## FePd2Se2 (Ibam), -0.8% uniaxial strain along [010]
PBEsol results
mean atomic volume: 15.2 Å^3/atom

## CSe2 (R-3m)
HSE06+D3 results
mean atomic volume: 34.5 Å^3/atom

## AlInTi2 (P4/mmm), (100)-plane biaxial strain: +0.8%
LDA results
mean atomic volume: 16.7 Å^3/atom

## Zn5Hf3 (Pmmm)
r2SCAN results
mean atomic volume: 16.8 Å^3/atom

## Mo5Nb2 (I4/mmm)
SevenNet-l3i5 (machine-learned potential) results
mean atomic volume: 16.5 Å^3/atom

## C14 TaCo2 (P63/mmc)
SevenNet-l3i5 (machine-learned potential) results
mean atomic volume: 12.7 Å^3/atom
experiment: TaCo2 (Fd-3m): volume 12.59 Å³/atom (diffraction)

## CrPdSe4 (P2/m), ferromagnetic configuration
rev-vdW-DF2 results
mean atomic volume: 20.1 Å^3/atom

## TaZr4Ge3 (I4/mcm)
r2SCAN results
mean atomic volume: 18.9 Å^3/atom

## Ir2Au3PtFe2 (Pmmm)
PBEsol results
mean atomic volume: 14.8 Å^3/atom

## Hf2Si (P-62m)
r2SCAN results
mean atomic volume: 18.9 Å^3/atom

## Ir3Mn2Ge (P6_3/mmc)
HSE12s results
remark: not the ground state
mean atomic volume: 15.7 Å^3/atom

## MnGeF6 (P-1)
r2SCAN results
mean atomic volume: 12.7 Å^3/atom

## PdAuAg2Sn6 (P2)
r2SCAN results
mean atomic volume: 23.5 Å^3/atom

## Sn2AuNi3 (P6_3/mmc)
r2SCAN results
mean atomic volume: 16.5 Å^3/atom

## Ga2Os (Fddd)
r2SCAN results
mean atomic volume: 14.1 Å^3/atom

## BiBa5SbO2 (Cm)
HSE06 results
mean atomic volume: 34.6 Å^3/atom